Simulation summary

Calculations on Ga5AlP5As [Cm] (+1% biaxial strain in the (001) plane) with HSE06@PBE yield a theoretical band gap of 1.1 eV.

With PBE, we obtain for a nanosheet of SnS2 (tin sulfide) (uniaxial strain of -0.8% parallel to the shortest primitive vector) an energy relative to the unstrained cell of 0.645 meV/atom and a uniaxial stress, positive in tension of -0.550 N/m.

Calculations on In4GaAlP6 (indium gallium aluminum phosphide) [Cm, monoclinic] (+3% uniaxial deformation along [100], cell otherwise fixed) with PET-MAD-S 1.6 (machine-learned potential) yield an energy relative to the unstrained cell of 6.949 meV/atom and a uniaxial stress, positive in tension of 3.082 GPa.

With PBEsol, we obtain for NaYBi6 [P4/mmm] (-2% biaxial strain in the (001) plane) a volume of 29 Å³ per atom.

Calculations on ordered In0.5Ga0.25Al0.25N [P3m1, trigonal] with HSE06@PBE yield a theoretical smallest direct gap of 1.354 eV.

Calculations on bcc Fe [Im-3m] with PBE (remark: doubtful) yield a density of 8.062 g/cm³. As measured, Fe (Im-3m) has a density of 7.86 g/cm³ (pure).

Calculations on intermetallic Ru7Ni3 [Amm2, orthorhombic] (under biaxial strain of -0.8% in the (100) plane) with PBE yield a lattice constant a of 4.269 Å, a lattice constant b of 2.669 Å, a lattice constant c of 22.56 Å, a density of 11.42 g/cm³, a mean distance to the nearest neighbour of 2.566 Å and a shortest distance from Ni to its first shell of neighbours of 2.480 Å.

With PBE, we obtain for intermetallic TiIn [P-6m2, hexagonal] a density of states within about 0.2 eV of the Fermi level of 1.256 states/eV per atom, a mean Fermi velocity of 2.720 10⁵ m/s, a spin polarisation near the Fermi level of -36.05 %, a largest spin moment on one atom of 0.335 μB and an energy relative to the CuPt type structure of -16.52 meV/atom.

With PBE+D3(BJ), we obtain for WMoSe2Te2 [P-6m2] (-0.75% biaxial strain in the (0001) plane) (remark: doubtful) a mean electronic relative permittivity of 16.79 and a long-wavelength refractive index (mean over directions) of 4.097.

With PET-OMAD-S (machine-learned potential), we obtain for ordered Ga0.8In0.2As [R3m, rhombohedral] an elastic constant C44 of 28.72 GPa.

With PET-OMAD-S (machine-learned potential), we obtain for In3I2Br [P-6m2, hexagonal] a volume of 37 Å³ per atom.

With PBE, we obtain for VAlO3 [R3c] (spins ferromagnetic) a theoretical band gap of 0.0 eV.

Calculations on tetragonal WO3 [P4/nmm, tetragonal] (under biaxial strain of +1.5% in the (001) plane) with PBEsol yield a strain normal to the (001) plane of -1.105 %.

Calculations on ordered GaAs0.5P0.5 [Cm, monoclinic] (-2% [001] uniaxial strain) with PBEsol yield a theoretical smallest direct gap of 0.753 eV. In the lab, GaAs0.5P0.5 (alloy, F-43m) shows a smallest direct gap of 2.04 eV (polycrystal, 1e+17 carriers per cm³, 300 K, electroreflectance).

Calculations on In2O3 (indium oxide) [P-3m1, trigonal] with LAK yield a volume of 13 Å³ per atom. As measured, In2O3 (R-3c) has a volume of 12.61 Å³/atom (diffraction).

Calculations on ordered Hf0.25Zr0.25Ti0.5Mo2 [P3m1, trigonal] with PET-OMat-S (machine-learned potential) yield a bulk modulus of 188 GPa.

Calculations on Mn2CuAgIn8 [P422] with MACE-MPA-0 (machine-learned potential) yield a bulk modulus of 53 GPa.

With GFN1-xTB (tight binding), we obtain for CuAu-ordered Al0.5Ga0.5As (ε_biax = +3% in the (110) plane, all other strains zero) an energy relative to the unstrained cell of 15.37 meV/atom and a mean in-plane stress, positive in tension of 3.304 GPa.

With LDA, we obtain for CdI2-type PtSe2 (at 0.5 GPa) a lowest optical phonon at the zone centre (negative if imaginary) of 164.9 cm⁻¹.

Calculations on CuFe5Se6 (copper iron selenide) [P-3m1, trigonal] (-3% uniaxial deformation along [11-20], cell otherwise fixed) with PBEsol yield a net moment of 0.3 μB per atom.

With PET-MAD-S 1.6 (machine-learned potential), we obtain for Hf2N (hafnium nitride) [P42/mnm, tetragonal] (under biaxial strain of +1.5% in the (001) plane) a volume of 16 Å³ per atom.

Calculations on OsGe (osmium germanide) [P213, cubic] (under biaxial strain of +0.8% in the (111) plane) with GW (G0W0 from PBE) yield a theoretical smallest direct gap of 0.681 eV.

With PBEsol, we obtain for CrNbN2 (chromium niobium nitride) [P4/mmm, tetragonal] (+1.6% [001] uniaxial strain) a density of states within about 0.2 eV of the Fermi level of 0.462 states/eV per atom, a mean Fermi velocity of 5.895 10⁵ m/s, a spin polarisation near the Fermi level of 5.83 %, a largest spin moment on one atom of 2.165 μB, an energy relative to the unstrained cell of 4.856 meV/atom and a uniaxial stress, positive in tension of 9.503 GPa.

With AM05, we obtain for C15 V2Zr a density of states within about 0.2 eV of the Fermi level of 1.889 states/eV per atom.